Compound & Symmetry & System & Theory & Remark & Result & experiment \\
\hline
trigonal ordered WS1.5Se0.5 & P3m1 & P(Se), 1 in 4 & GFN1-xTB (tight binding) & - & computed largest energy gap near the Fermi level 1.169 eV; computed energy separation between the highest filled and lowest empty states 0.000 eV & - \\
monoclinic Pb7S3Se4 & C2/m & Vac(S)^× (site 2 of 2), 42-atom cell & HSE06 & - & computed largest energy gap near the Fermi level 0.489 eV; computed energy separation between the highest filled and lowest empty states 0.489 eV & - \\
SrCuSF & P4/nmm & - & HSE06 & - & computed largest energy gap near the Fermi level 2.810 eV; computed energy separation between the highest filled and lowest empty states 2.810 eV & band gap = 3.1 eV \\
monoclinic CdZnGeO4 & Cm & - & r2SCAN+rVV10 & - & computed largest energy gap near the Fermi level 1.081 eV; computed energy separation between the highest filled and lowest empty states 1.081 eV & - \\
rhombohedral Pb4Sn3S7 & R3m & Bi(Pb) (site 2 of 4), 6.25% Bi & HSE06 & doubtful: the cells may differ in a second way, such as a distortion that only some of them made, so their differences needn't come from the stated change & computed largest energy gap near the Fermi level 0.685 eV & - \\
trigonal SnGe2Te3 & P3m1 & Vac(Ge)^× (site 1 of 2), 24-atom cell & rVV10 & - & computed largest energy gap near the Fermi level 0.540 eV; computed energy separation between the highest filled and lowest empty states 0.000 eV & - \\
wurtzite ZnS & - & Mo(Zn), 1 in 18 & HSE06 & - & computed largest energy gap near the Fermi level 1.931 eV; computed energy separation between the highest filled and lowest empty states 1.393 eV & undoped ZnS (2H, P63mc): band gap = 3.91 eV (2 K, gap at Gamma) \\
ceria (CeO2) & Fm-3m & W substituting for Ce, 1 in 16 & HSE06 & - & computed largest energy gap near the Fermi level 2.673 eV; computed energy separation between the highest filled and lowest empty states 0.542 eV; total magnetic moment per cell 2 μB; largest on-site spin moment 1.343 μB & undoped CeO2 (fluorite, Fm-3m): band gap = 3.25 eV (powder, diffuse reflectance) \\
pyrochlore-type In2Si2O7 & - & Bi(In), 1 in 8 & BEEF-vdW & - & computed largest energy gap near the Fermi level 2.181 eV; computed energy separation between the highest filled and lowest empty states 2.181 eV & - \\
SrAl2Te4 & Cccm & Sn substituting for Al, 1 in 8 & HSE06 & - & computed largest energy gap near the Fermi level 0.927 eV; computed energy separation between the highest filled and lowest empty states 0.000 eV & - \\
tetragonal CuZn2GaTe4 & I-42m & Se(Te), 1 in 20 & DD-RSH-CAM & - & computed largest energy gap near the Fermi level 2.004 eV; computed energy separation between the highest filled and lowest empty states 2.004 eV & - \\
monoclinic InAl5P2Sb4 & Cm & Ga(Al) (site 2 of 5), 6.67% Ga & HSE06 & - & computed largest energy gap near the Fermi level 0.845 eV; computed energy separation between the highest filled and lowest empty states 0.845 eV & - \\
hexagonal ordered GaSe0.75S0.25 & P-6m2 & Cd(Ga) (site 2 of 4), 12.5% Cd & r2SCAN+D3(BJ) & - & computed largest energy gap near the Fermi level 1.119 eV; computed energy separation between the highest filled and lowest empty states 0.000 eV & - \\
β-GaS & - & Ru(Ga), 1 in 16 & RS-DDH & doubtful & computed largest energy gap near the Fermi level 0.273 eV; computed energy separation between the highest filled and lowest empty states 0.000 eV; total magnetic moment per cell 0.500 μB; largest on-site spin moment 0.382 μB & undoped GaS (P63/mmc): band gap = 2.53 eV \\
monoclinic LaScTl2Se4 & P2/m & Cd(Tl) (site 2 of 2), 1 in 8 & mBJ & - & computed largest energy gap near the Fermi level 0.831 eV; computed energy separation between the highest filled and lowest empty states 0.317 eV & - \\
orthorhombic LuInO3 & Pnma & - & HSE06 & - & computed largest energy gap near the Fermi level 4.097 eV; computed energy separation between the highest filled and lowest empty states 4.097 eV & - \\